Calculated properties

Crystal & Symmetry & Case & Method & Result & lab value \\
\hline
orthorhombic palladium tetrafluoride (PdF$_4$) & Cmce, orthorhombic & - & r²SCAN & ΔE$_f$ -1.3 eV atom⁻¹ & - \\
tetragonal Ag1 F4 Na1 & I4/mcm, tetragonal & - & GGA-PBEsol & ΔE$_f$ -1.7 eV atom⁻¹ & - \\
tetragonal Mo1 O6 Sr2 Ta1 & I4/m, tetragonal & - & r²SCAN & atomic volume 13 Å^3/atom & - \\
tetragonal P1 S1 U1 & P4/nmm, tetragonal & - & r²SCAN & exothermicity of the reaction with ice 0.90 eV per molecule & - \\
orthorhombic Cu1 O2 Rb2 & Immm, orthorhombic & - & r²SCAN & ΔE$_f$ -1.1 eV atom⁻¹ & - \\
orthorhombic Cl3 K1 Ti1 & Pnma, orthorhombic & - & r2SCAN+rVV10 & atomic volume 25 Å^3/atom & - \\
tetragonal O10 Sr7 V2 & I4/mmm, tetragonal & - & r2SCAN+U & atomic volume 16 Å^3/atom & - \\
tetragonal Al1 Pt5 Sb1 & P4/mmm, tetragonal & - & r²SCAN & atomic volume 16 Å^3/atom & - \\
monoclinic Ca2 Fe2 Na1 O5 & C2, monoclinic & - & r2SCAN+U & atomic volume 12 Å^3/atom & - \\
rhombohedral Cr1 Cs1 O2 & R$\bar{3}$m, rhombohedral & - & r2SCAN+U & ρ$_{calc}$ 6.18 g/cm^3; energy relative to competing phases 190 meV atom⁻¹ & - \\
triclinic magnesium alanate (MgAl$_2$H$_8$) & P1, triclinic & - & vdW-DF-cx & energy relative to competing phases 70 meV atom⁻¹ & - \\
hexagonal Ac1 Be2 Si2 Yb1 & P6$_3$/mmc, hexagonal & - & r²SCAN & shear modulus of elasticity 65.2 GPa; tensile modulus 151 GPa & - \\
Y2CuSi3 & Pmm2 & - & r²SCAN & ρ$_{calc}$ 4.82 g/cm^3; E$_{coh}$ per atom 5.12 eV atom⁻¹; DOS at E$_F$ 0.39 per eV per atom & - \\
trigonal beryllium aluminate (BeAl$_2$O$_4$) & P$\bar{3}$m1, trigonal & - & HSE & calculated minimum vertical gap between the valence and conduction bands 8.41 eV; ρ$_{calc}$ 3.69 g/cm^3 & BeAl2O4 (chrysoberyl, Pnma): band gap 9.0 eV (single crystal), density 3.71 g/cm³ (printed as specific gravity) \\
triclinic Cl2 H1 Lu1 O1 & P$\bar{1}$, triclinic & - & r2SCAN+D4 & ΔE$_f$ -2.4 eV atom⁻¹ & - \\
FeNiGa & P63/mmc & - & r²SCAN & maximum atomic magnetic moment μ$_{max}$ 2.95 μB; μ$_{0M}$ 0.99 T; absolute value of the spin polarization at E$_F$ 53 %; energetic preference for ferromagnetism over the lowest-lying alternative ordering 17.9 meV per magnetic atom & - \\
monoclinic niobium tetrabromide (NbBr$_4$) & C2/m, monoclinic & - & HSE & calculated bandgap energy 1.8 eV & - \\
trigonal Ge2 Sb2 Se3 Te2 & P$\bar{3}$m1, trigonal & - & HSE06 with spin-orbit coupling & HSE06 direct–fundamental gap difference including SOC 0.00 eV; HSE06 band gap reduction due to spin-orbit coupling 0.16 eV & - \\
tetragonal Br4 Cl1 Rb1 Sr2 & I4/mcm, tetragonal & - & HSE & calculated minimum vertical gap between the valence and conduction bands 5.86 eV & - \\
orthorhombic Mg3 Pd1 & Cmcm, orthorhombic & - & GGA-PBE & atomic volume 20 Å^3/atom & Mg3 Pd1 (P63cm): volume 19.39 Å³/atom (293 K, diffraction) \\
zinc-blende InSb & F-43m & (311) surface & r²SCAN & surface formation energy 0.5 J m⁻² & - \\
orthorhombic Ba1 N3 Re1 & Pbcm, orthorhombic & - & GGA-PBE & calculated minimum vertical gap between the valence and conduction bands 1.69 eV & - \\
BaPb6Ti7O21 & P4mm & - & r2SCAN+rVV10 & bulk elastic modulus 105 GPa & - \\
tetradymite-type Bi$_2$TeSe$_2$ & - & - & HSE & calculated bandgap energy 1.2 eV & Bi2TeSe2 (alloy, R-3m): band gap 0.25 eV (ARPES at 10-80 K) \\